intermetallic Mn2Ga5 (P4/mbm, tetragonal) ((001) plane strained biaxially by -4.5%, remaining dimensions unchanged) was studied in DFT (r2SCAN), where its electronic DOS in a window of about ±0.4 eV centered on the Fermi energy equals 0.312 states/eV per atom, its spin polarization near E_F equals 11.75 %, its max. atomic spin moment m_s equals 2.698 μ_B, its strain energy per atom equals 54.17 meV atom⁻¹ and its mean in-plane stress σ_∥ (positive = tensile) equals -14.93 GPa. Experiment gives unstrained Mn2Ga5 (P4/mbm) an ordered moment of 1.777 μB (for Mn, neutron diffraction).

CrGeAl2 (I4/mmm, tetragonal) (+5.4% shear deformation between [100] and [001]) was studied in DFT-PBEsol, where its electronic DOS in a window of about ±0.4 eV centered on the Fermi energy equals 0.550 states/eV per atom, its max. atomic spin moment m_s equals 2.051 μ_B, its strain energy per atom equals 6.567 meV atom⁻¹ and its shearing stress equals 2.831 GPa.

Within rev-vdW-DF2, ScGe3BiTe6 (R3m, rhombohedral) (external pressure of 4 GPa) (remark: doubtful: the average over energy may be far from the value at the Fermi level itself, and can even change the other way) is found to have an electronic DOS in a window of about ±0.4 eV centered on the Fermi energy of 0.298 states/eV per atom.

intermetallic MnFe5Al6 (P4/mmm, tetragonal) was studied in LAK (remark: doubtful: the cells may be in different spin or electronic states, so their differences needn't come from the stated change), where its electronic DOS in a window of about ±0.4 eV centered on the Fermi energy equals 0.813 states/eV per atom and its spin polarization near E_F equals -54.99 %.

GePb8C3 (P3m1, trigonal) (+1% biaxial strain parallel to (0001)) was studied in optB88-vdW, where its electronic DOS in a window of about ±0.4 eV centered on the Fermi energy equals 0.418 states/eV per atom.

Hf3Co2Ir2Si5 (hafnium cobalt iridium silicide) (Pmm2, orthorhombic) was studied in DFT (r2SCAN), where its electronic DOS in a window of about ±0.4 eV centered on the Fermi energy equals 0.420 states/eV per atom.

Within DFT-PBEsol, ZrRuSi (zirconium ruthenium silicide) (Pnma, orthorhombic) (-1.2% uniaxial deformation along [001]) is found to have an electronic DOS in a window of about ±0.4 eV centered on the Fermi energy of 0.528 states/eV per atom, a strain energy per atom of 0.793 meV atom⁻¹ and an axial stress under uniaxial loading (tensile positive) of -1.278 GPa.

Within DFT (r2SCAN), Mo3RuIrPt (Amm2) (+1.2% uniaxial strain along [001]) is found to have an electronic DOS in a window of about ±0.4 eV centered on the Fermi energy of 0.758 states/eV per atom and an axial stress under uniaxial loading (tensile positive) of 3.846 GPa.

Nb4GaS8 (niobium gallium sulfide) (F-43m, cubic) was studied in LAK, where its electronic DOS in a window of about ±0.4 eV centered on the Fermi energy equals 0.506 states/eV per atom.

Within DFT-PBEsol, TaMoCN (P3m1) (+1% biaxial strain in the (0001) plane, other dimensions held) is found to have an electronic DOS in a window of about ±0.4 eV centered on the Fermi energy of 0.413 states/eV per atom, a strain energy per atom of 5.105 meV atom⁻¹ and a mean in-plane stress σ_∥ (positive = tensile) of 7.776 GPa.

Ba2YFe3O8 (P4/mmm) (-2.25% biaxial strain in the (100) plane) was studied in DFT-PBEsol, where its electronic DOS in a window of about ±0.4 eV centered on the Fermi energy equals 0.402 states/eV per atom, its spin polarization near E_F equals -52.98 % and its max. atomic spin moment m_s equals 3.115 μ_B. When unstrained Ba2YFe3O8 (P4/mmm) is measured, the ordered moment is 3.49 μB (for Fe, 295 K, neutron powder diffraction).

Within DFT (LDA), Mo3NbSe7Te (P3m1, trigonal) (+2% biaxial strain parallel to (0001)) (remark: doubtful: the average over energy may be far from the value at the Fermi level itself, and can even change the other way) is found to have an electronic DOS in a window of about ±0.4 eV centered on the Fermi energy of 0.254 states/eV per atom.